[LAK] orthorhombic VSi2 [Pnma] (remark: doubtful: it includes the strain energy of another functional's geometry): ΔHf = -0.23 eV atom⁻¹ [measured: VSi2 (P6222): formation enthalpy = -30 kcal/mol, or -0.434 eV/atom (298 K)]
[HSE12] tetragonal Mn3Fe5 [I4/mmm] (remark: doubtful: it relaxed to a cell whose proportions differ from the given one's by over 8%): near-Fermi-level density of states (DOS, window half-width ≈ 0.2 eV) = 0.318 states/eV per atom, spin polarisation in the vicinity of the Fermi level = -24.64 %, maximum site-projected spin moment = 4.170 Bohr magnetons
[WC] orthorhombic Sn2MnZr4Hf2 [Amm2] (remark: doubtful: it includes the strain energy of another functional's geometry): ΔHf = -0.36 eV atom⁻¹
[AM05] hexagonal Al2Cu3Ta [P6_3/mmc]: near-Fermi-level density of states (DOS, window half-width ≈ 0.4 eV) = 0.350 states/eV per atom
[optB88-vdW] hexagonal AlW2C [P6_3/mmc]: near-Fermi-level density of states (DOS, window half-width ≈ 0.2 eV) = 0.651 states/eV per atom
[PBEsol] TiAl3-type Pd3Ta, pressure: 20 GPa: near-Fermi-level density of states (DOS, window half-width ≈ 0.2 eV) = 0.330 states/eV per atom, average band velocity magnitude at EF = 5.595 10⁵ m/s
[LDA] tetragonal Nb2N [I4_1/amd]: ΔHf = -1.10 eV atom⁻¹ [measured: Nb2N (phase not stated): formation enthalpy = -59.9 kcal/mol (298 K)]
[r2SCAN] monoclinic HgCd2ZnLa4Si4 [C2]: calculated band gap Eg = 0.00 eV
[SevenNet-l3i5 (machine-learned potential)] Cu2CaGeS2Te2 [P1] (remark: without LO-TO splitting): highest Γ-point phonon frequency = 317 cm⁻¹
[HSE06] monoclinic SnCdAs2 [Cm], lattice parameters set to HgSnAs2 values: calculated band gap Eg = 0.00 eV [measured: unstrained SnCdAs2 (I-42d): band gap = 0.26 eV]
[HSE06] monoclinic CaTeF6 [C2/m]: calculated lowest direct band-gap energy E_dir = 5.739 eV
[rVV10] A15 AlNb3, -1.5% strain along [001], no Poisson relaxation: near-Fermi-level density of states (DOS, window half-width ≈ 0.2 eV) = 1.478 states/eV per atom